{"compound": "WNCl", "system": "nanosheet", "method": "DFT (LDA)", "density of states within about 0.2 eV of the Fermi energy [states/eV per atom]": 0.446}
{"compound": "fluorite-type CoSi2", "system": "+1% biaxial strain in the (001) plane", "method": "DFT-PBEsol", "density of states within about 0.2 eV of the Fermi energy [states/eV per atom]": 0.345, "average Fermi velocity [10⁵ m/s]": 7.433, "strain-induced change in total energy [meV atom⁻¹]": 1.811, "average in-plane stress (tensile positive) [GPa]": 2.276}
{"compound": "monoclinic ordered Ta0.5Nb0.5Si0.75Ge0.25", "space_group": "No. 6", "system": "+1.5% biaxial strain in the (001) plane, other dimensions held", "method": "DFT-PBEsol", "density of states within about 0.2 eV of the Fermi energy [states/eV per atom]": 0.426, "strain-induced change in total energy [meV atom⁻¹]": 7.668, "average in-plane stress (tensile positive) [GPa]": 5.057}
{"compound": "tetragonal Mn2CsP2", "space_group": "No. 139", "system": "+1.6% biaxial strain in the (001) plane, other dimensions held", "method": "DFT-PBEsol", "density of states within about 0.2 eV of the Fermi energy [states/eV per atom]": 0.685, "spin polarisation of the electronic states near the Fermi level [%]": -69.80, "largest single-site spin moment (m_max) [Bohr magnetons]": 1.751, "strain-induced change in total energy [meV atom⁻¹]": 4.355, "average in-plane stress (tensile positive) [GPa]": 2.184, "experiment": "unstrained Mn2CsP2 (I4/mmm): ordered moment = 2.94 μB (for Mn, 3.5 K, neutron powder diffraction)"}
{"compound": "Zr6CoAl2", "space_group": "P-62m", "method": "DFT (LDA)", "remark": "doubtful: the k-mesh, or the interpolation on it, may be too coarse", "density of states within about 0.2 eV of the Fermi energy [states/eV per atom]": 1.143}
{"compound": "L10 ZnNi", "system": "+3% biaxial strain in the (001) plane", "method": "DFT-PBE", "density of states within about 0.2 eV of the Fermi energy [states/eV per atom]": 0.394, "average Fermi velocity [10⁵ m/s]": 5.962, "strain-induced change in total energy [meV atom⁻¹]": 4.474, "average in-plane stress (tensile positive) [GPa]": 2.141}
{"compound": "SrCaRu2O6", "space_group": "I-42m", "method": "DFT (LDA)", "density of states within about 0.2 eV of the Fermi energy [states/eV per atom]": 0.715, "spin polarisation of the electronic states near the Fermi level [%]": -16.44, "largest single-site spin moment (m_max) [Bohr magnetons]": 0.959}
{"compound": "cubic PdSi", "space_group": "No. 221", "system": "at 1.5 GPa", "method": "DFT-PBEsol", "density of states within about 0.2 eV of the Fermi energy [states/eV per atom]": 0.328, "average Fermi velocity [10⁵ m/s]": 9.417}
{"compound": "orthorhombic ordered Co2Hf0.5Zr0.5Si2", "space_group": "No. 65", "system": "+3% uniaxial strain along [010], other dimensions held", "method": "AM05", "density of states within about 0.2 eV of the Fermi energy [states/eV per atom]": 0.519}
{"compound": "tetragonal Os2ThSi2", "space_group": "No. 139", "system": "+3% uniaxial strain along [001], other dimensions held", "method": "DFT-PBEsol", "density of states within about 0.2 eV of the Fermi energy [states/eV per atom]": 0.556, "strain-induced change in total energy [meV atom⁻¹]": 13.31, "longitudinal stress in uniaxial tension (+) or compression (−) [GPa]": 7.816}
{"compound": "L10 PtPd", "method": "BLYP", "density of states within about 0.2 eV of the Fermi energy [states/eV per atom]": 2.058, "average Fermi velocity [10⁵ m/s]": 2.936, "Voigt–Reuss–Hill shear modulus [GPa]": 34.93, "E_Hill [GPa]": 97.75, "single-crystal elastic constant C11 [GPa]": 230.7, "single-crystal elastic constant C12 [GPa]": 115.4}
{"compound": "monoclinic Sn2ZnNa6", "space_group": "No. 12", "method": "RPBE", "density of states within about 0.2 eV of the Fermi energy [states/eV per atom]": 0.098}
{"compound": "tetragonal AlCu2Mo", "space_group": "No. 123", "method": "DFT-PBE", "density of states within about 0.2 eV of the Fermi energy [states/eV per atom]": 0.293, "average Fermi velocity [10⁵ m/s]": 6.335}
{"compound": "WTaCAl", "space_group": "R3m", "method": "optB86b-vdW", "density of states within about 0.2 eV of the Fermi energy [states/eV per atom]": 0.750, "average Fermi velocity [10⁵ m/s]": 3.765}
{"compound": "Pd3Cu", "space_group": "Cmmm", "system": "+1.6% biaxial strain in the (001) plane", "method": "PW91", "density of states within about 0.2 eV of the Fermi energy [states/eV per atom]": 1.093, "average Fermi velocity [10⁵ m/s]": 3.396}
{"compound": "cubic AlCuIr", "space_group": "No. 216", "method": "DFT-PBEsol", "density of states within about 0.2 eV of the Fermi energy [states/eV per atom]": 0.453, "average Fermi velocity [10⁵ m/s]": 4.958, "Voigt–Reuss–Hill shear modulus [GPa]": 8.53, "E_Hill [GPa]": 25.17, "single-crystal elastic constant C11 [GPa]": 187.4, "single-crystal elastic constant C12 [GPa]": 166.2}
{"compound": "orthorhombic AgCo", "space_group": "No. 25", "system": "on the lattice of CoCu", "method": "SCAN", "density of states within about 0.2 eV of the Fermi energy [states/eV per atom]": 0.643, "spin polarisation of the electronic states near the Fermi level [%]": -62.73, "largest single-site spin moment (m_max) [Bohr magnetons]": 1.745}
{"compound": "InAl", "space_group": "R-3m", "system": "at 2 GPa", "method": "DFT-PBEsol", "density of states within about 0.2 eV of the Fermi energy [states/eV per atom]": 0.430, "average Fermi velocity [10⁵ m/s]": 13.71}
{"compound": "YScFe4", "space_group": "F-43m", "method": "DFT-PBEsol", "density of states within about 0.2 eV of the Fermi energy [states/eV per atom]": 0.821, "spin polarisation of the electronic states near the Fermi level [%]": 9.92, "largest single-site spin moment (m_max) [Bohr magnetons]": 1.600}
{"compound": "orthorhombic PbSi4CGe4", "space_group": "No. 44", "system": "+3% biaxial strain in the (001) plane", "method": "LAK", "density of states within about 0.2 eV of the Fermi energy [states/eV per atom]": 0.115}
{"compound": "tetragonal TaSbSe5", "space_group": "No. 107", "method": "DFT-PBE", "density of states within about 0.2 eV of the Fermi energy [states/eV per atom]": 0.449}
{"compound": "TaMoC2", "space_group": "P4/mmm", "system": "on the lattice of TaNbC2", "method": "PW91", "density of states within about 0.2 eV of the Fermi energy [states/eV per atom]": 0.500, "average Fermi velocity [10⁵ m/s]": 6.411}
{"compound": "CoNi2Si6", "space_group": "I4/mmm", "system": "-1% biaxial strain in the (110) plane", "method": "DFT-PBE", "density of states within about 0.2 eV of the Fermi energy [states/eV per atom]": 0.163, "strain-induced change in total energy [meV atom⁻¹]": 1.681, "average in-plane stress (tensile positive) [GPa]": -2.101}
{"compound": "monoclinic NiTi3Si4", "space_group": "No. 6", "system": "+1.5% uniaxial strain along [010], other dimensions held", "method": "DFT-PBEsol", "density of states within about 0.2 eV of the Fermi energy [states/eV per atom]": 0.485}